DFT results

crystal	space group	system	experiment	method	remark	result
γ-InSe	R3m	-	band gap 1.26 eV (300 K, Photoluminescence)	LDA	-	theoretical band gap 0.23 eV
iron(II,III) sulfide (Fe3S4)	C2/m	in the unit cell of Fe3Se4	-	PBEsol	-	mean distance to the nearest neighbour 2.275 Å; mean distance from the S site to its first shell of neighbours 2.373 Å
ordered Cs0.5K2.5Sb	P3m1	-	-	LDA	-	theoretical smallest direct gap 0.519 eV
NbMo2Pt2Ge6	Cm	-	-	PET-OMat-S (machine-learned potential)	without LO-TO splitting	top optical phonon 237 cm⁻¹
Ti3S2Te4	P3m1	-	-	rev-vdW-DF2	-	volume 24.2 Å³ per atom
USb	P63/mmc	started as wurtzite	-	PET-OMat-S (machine-learned potential)	-	energy relative to the rocksalt structure 437.4 meV/atom
molybdenum diphosphide (MoP2)	Cmc21	-	-	HISS	-	density of states within about 0.2 eV of the Fermi level 0.108 states/eV per atom
Fe4Co2PtNi3	Amm2	-	-	PBEsol	-	volume 11.2 Å³ per atom
ZnHfO3	R-3	at 6 GPa	-	SevenNet-l3i5 (machine-learned potential)	-	volume 11.5 Å³ per atom
Sc2MnIr3	P-3m1	-	-	PET-OMat-S (machine-learned potential)	-	bulk modulus 167 GPa
VBr3	C2/m	spins ferromagnetic	-	r2SCAN+D3(BJ)	-	volume 27.1 Å³ per atom
Ga4C2SSe	I-4	in the unit cell of Al4C2SSe	-	PBEsol	-	bulk modulus 140 GPa
Cr2TiTa2C5	R3m	-	-	r2SCAN	-	density of states within about 0.2 eV of the Fermi level 0.330 states/eV per atom; spin polarisation near the Fermi level 35.49 %; largest spin moment on one atom 2.484 μB
Sn3Ge3Se5Te	P4mm	+1.6% biaxial strain in the (001) plane	-	GW (G₀W₀@r2SCAN)	-	theoretical band gap 0.51 eV
spinel zinc gallate	-	under uniaxial strain of +1.6% in the [001] direction	-	GLLB-SC	doubtful	hole mass (harmonic mean over directions) 1.823 m_e
Pt4Cu3	R3	-	-	MS-B86bl	doubtful: it includes the strain energy of another functional's geometry	energy of formation -0.12 eV per atom
HgGaC4N4S4	I-4	-	-	WC	-	theoretical band gap 0.00 eV
V4NiGaC2	P-6m2	-	-	r2SCAN	-	reflectance at 589 nm 55.68 %; refractive index at 589 nm 3.906; refractive index at 193 nm 1.914; extinction coefficient at 193 nm 2.449
MnPd4In5	P4/mmm	-	-	r2SCAN	doubtful: it includes the strain energy of another functional's geometry	energy of formation -0.44 eV per atom
Sr2Cu2SiGe5	Amm2	on the lattice of Sr2Pd2SiGe5	-	r2SCAN	-	density of states within about 0.2 eV of the Fermi level 0.204 states/eV per atom
Y3Te2Se2	C2/m	-	-	PBEsol	-	bulk modulus 49 GPa
CrPt4CoP	P4/mmm	-	-	r2SCAN	-	density 14.98 g/cm³; mean distance to the nearest neighbour 2.524 Å; lattice constant a 3.883 Å; lattice constant c 6.781 Å; mean distance from the Co site to its 12 nearest neighbours 2.727 Å
V4NO	I41md	-	-	PET-OMat-S (machine-learned potential)	-	volume 12.1 Å³ per atom
ReNi7	Fm-3m	-	-	LDA	-	density of states within about 0.2 eV of the Fermi level 1.667 states/eV per atom; spin polarisation near the Fermi level -10.89 %; largest spin moment on one atom 0.263 μB